| Crystal | Space group | System | Theory | Remark | Result | observed |
|---|---|---|---|---|---|---|
| Al3Rh2 | P-3m1 | - | TM | - | density of states N(E) averaged over approximately EF ± 0.2 eV 0.576 states/eV per atom | - |
| Ca2SnS3 | P-3m1 | - | MACE-MPA-0 (machine-learned potential) | - | volume per atom 24.3 Å3/atom | - |
| Se3Sr4Te | P4/mmm | - | SevenNet-l3i5 (machine-learned potential) | without LO-TO splitting | top zone-centre optical mode 141 cm-1 | - |
| IrMo2 | I4/mmm | - | DFT (PBEsol) | - | density of states N(E) averaged over approximately EF ± 0.2 eV 0.571 states/eV per atom; average vF 5.502 10⁵ m/s; unscreened plasma energy averaged over polarisation directions 6.341 eV; ωp (basal plane) 6.657 eV; Drude ħω_p (c-axis component) 5.657 eV; orientationally averaged ρλ figure of merit 8.803 10⁻¹⁶ Ω m² | - |
| A15 Nb3Sn | Pm-3n | - | r2SCAN meta-GGA | - | volume per atom 18.7 Å3/atom | volume 18.42 Å³/atom (diffraction) |
| Cu6GaGe | P-6m2 | on the lattice of Cu6SnGe | r2SCAN meta-GGA | - | density of states N(E) averaged over approximately EF ± 0.2 eV 0.318 states/eV per atom | - |
| Ca4Se3Te | R-3m | - | AM05 | - | hole effective mass (harmonic mean over directions) 0.445 m_0 | - |
| AsCuMg | P4/nmm | - | rVV10 | - | calculated electronic band gap 0.00 eV | - |
| S5Sn3TaTe3 | Pm | - | SOGGA | - | density of states N(E) averaged over approximately EF ± 0.4 eV 0.244 states/eV per atom | - |
| As4Cd2PbSn | I-42m | - | r2SCAN meta-GGA | - | heat of formation -0.12 eV atom⁻¹ | - |
| PdPtZn8 | P4/m | - | MACE-MPA-0 (machine-learned potential) | - | elastic constant C44 47.91 GPa; Poisson's ratio (Voigt–Reuss–Hill average) 0.342; polycrystalline P-wave velocity 3.934 km/s; polycrystalline transverse sound velocity 1.926 km/s; ΘD (elastic) 264.6 K | - |
| Co2NbTi8V | I4/mmm | +2% (001) biaxial strain | DFT (PBEsol) | - | lattice parameter along the a axis 4.396 Å; cell length c 18.78 Å; mass per unit volume 5.901 g/cm3; mean NN distance 2.646 Å; shortest center-to-vertex distance in the Co coordination polyhedron 2.591 Å; longest Co bond length in the first coordination shell 2.615 Å | - |